At the revPBE level, HfGeSi2O8 in P1 (remark: doubtful: it includes the strain energy of another functional's geometry) shows a ΔE$_f$ of -2.35 eV atom⁻¹.

At the PBEsol0 level, germanium dioxide (GeO$_2$) in P6$_2$22 (keeping the TiO$_2$ lattice) shows a calculated lowest direct bandgap of 3.776 eV. In experiments on unstrained GeO2 (rutile, P42/mnm), the band gap is 4.68 eV.

At the PBE level, B1 barium selenide ((001)-plane biaxial strain: +2.4%, cell clamped out of plane) shows a strain energy per atom of 10.55 meV/atom and an avg. in-plane stress (+ = tension) of 1.918 GPa.

At the PBEsol level, a freestanding sheet of carbon (C) (uniaxially strained in-plane by +0.75%, normal to a shortest lattice vector) (remark: doubtful) shows an E$_{vac}$ − E$_F$ of 4.34 eV.

According to PBE, ReO3-type tungsten trioxide has an atomic volume of 13.8 Å³/atom. Experimentally, WO3 (P21/c) has a volume of 13.22 Å³/atom (diffraction).

At the LDA level, trigonal selenium shows an atomic volume of 23.0 Å³/atom. Measurements on Se (P3221) find a volume of 27.26 Å³/atom (diffraction).

According to MACE-MPA-0 (machine-learned potential), Pb$_2$HfZrO$_6$ in P4/mmm has an atomic volume of 14.6 Å³/atom.

At the PBE level, α-BiB3O6 in C2 (+2.25% biaxial strain in the (100) plane) (remark: without LO-TO splitting) shows a highest phonon wavenumber at q = 0 (without LO–TO splitting) of 1437 cm-1. In the lab, unstrained BiB3O6 (C2) shows a highest zone-centre phonon of 1484 cm⁻¹ (single crystal, 300 K, polarized infrared reflectivity).

According to PBEsol, Ru$_3$Co$_6$Cu$_5$ in P3m1 (uniaxial strain ε = +1% along [0001]) has a net magnetization of 0.55 μB/atom.

At the HSE06 level, NaLiY$_2$S$_4$ in P$\bar{1}$ (chemically ordered, C2/m) shows a calculated VBM–CBM gap of 3.13 eV.

According to PBE, ordered In$_{0.5}$Ga$_{0.5}$P in Fdd2 has an atomic volume of 23.9 Å³/atom.

According to PBE, Pb2ZrTiO6 in P4mm has a calculated lowest direct bandgap of 2.905 eV.

According to MACE-MPA-0 (machine-learned potential), tetragonal Ba122 in I4/mmm (+2.4% (001) biaxial strain) has an atomic volume of 19.9 Å³/atom. Measurements on unstrained BaFe2As2 (I4/mmm) find a volume of 20.43 Å³/atom (293 K, diffraction).

At the r2SCAN level, baddeleyite-type titanium dioxide in P2$_1$/c (remark: doubtful: it includes the strain energy of another functional's geometry) shows a relative energy vs. the P42/nmc polymorph of -84.68 meV/atom.

According to RPBE, ScInN2 in C2/m (remark: doubtful) has a m$_h$* (harmonic average over directions) of 0.609 m0.

According to SevenNet-0 (machine-learned potential), In$_2$Ga$_3$AlN$_6$ in P3m1 has an elastic constant C$_{44}$ of 59.59 GPa, a Poisson's ratio ν$_H$ in the Hill approximation of 0.310, a H$_V$ (empirical estimate) of 10.67 GPa, a longitudinal wave velocity of the polycrystalline aggregate of 6.604 km s⁻¹, an aggregate shear-wave velocity V$_S$ of 3.466 km s⁻¹ and a Debye temperature from elastic constants of 491.7 K.

At the MACE-MPA-0 (machine-learned potential) level, MgCdSn$_2$O$_4$ in Amm2 (remark: doubtful: it relaxed to a cell whose proportions differ from the given one's by over 8%) shows an atomic volume of 17.0 Å³/atom.

At the PBE level, NbV in Cmmm shows a density of states within about 0.2 eV of the Fermi energy of 1.616 states/eV per atom and a mean carrier speed at the Fermi energy of 3.989 10⁵ m/s.

At the PBEsol level, copper cobalt tin selenide (Cu$_2$CoSnSe$_4$) in Fmm2 (uniaxial strain ε = +1.5% along [001]) shows a net magnetization of 0.00 μB/atom.

According to RPBE+D3, CaLiBi in P4/nmm has an atomic volume of 26.9 Å³/atom.

At the PBE level, W2PtNi in Pmmm shows an atomic volume of 14.6 Å³/atom.

At the PET-OMat-S (machine-learned potential) level, C36 NbCo$_2$ in P6$_3$/mmc shows an atomic volume of 12.7 Å³/atom. Measurements on NbCo2 (Fd-3m) find a volume of 12.95 Å³/atom (diffraction).

At the EAM (force field) level, FeAu$_2$Cu in C2/m (at 3 gigapascals) shows an atomic volume of 14.1 Å³/atom.

According to PBE, Sn$_3$Si$_4$Ge$_7$ in R3m (+0.8% (0001) biaxial strain) has a strain energy per atom of 1.242 meV/atom and an avg. in-plane stress (+ = tension) of 1.064 GPa.

According to r²SCAN+D3(BJ), In$_2$NSb in P3m1 (remark: doubtful) has a mean carrier speed at the Fermi energy of 4.796 10⁵ m/s.

According to rVV10, GaAlNSb in R3m has a unit cell dimension a of 3.202 Å, a cell length c of 26.45 Å, a D$_{calc}$ of 4.931 g cm⁻³ and a ⟨d$_{NN}$⟩ of 2.134 Å.

According to PBE+D3(BJ), NbWS$_3$Te in Pmm2 has a ΔE$_f$ of -0.86 eV atom⁻¹.

At the SevenNet-l3i5 (machine-learned potential) level, hexagonal close-packed platinum shows an energy relative to fcc of 31.99 meV/atom.

At the r²SCAN+rVV10 level, Cu2AsBr in R3m shows a density of states within about 0.2 eV of the Fermi energy of 0.308 states/eV per atom and a mean carrier speed at the Fermi energy of 5.569 10⁵ m/s.

According to LDA, Hf$_2$ZrTiO$_8$ in P$\bar{4}$m2 (+2.4% (001) biaxial strain) has an atomic volume of 13.2 Å³/atom.

At the PBE level, ZB indium phosphide (+1.2% (110) biaxial strain) shows an atomic volume of 26.7 Å³/atom. As measured, unstrained InP (F-43m) has a volume of 25.27 Å³/atom (diffraction).

According to PBEsol, AgIn in P$\bar{6}$m2 (+1.5% (0001) biaxial strain) has a unit cell dimension a of 3.212 Å, a cell length c of 4.532 Å, a D$_{calc}$ of 9.131 g cm⁻³, a ⟨d$_{NN}$⟩ of 2.928 Å, a minimum first-shell distance around In of 2.928 Å and a d$_{max}$ from In to its first coordination shell of 3.212 Å.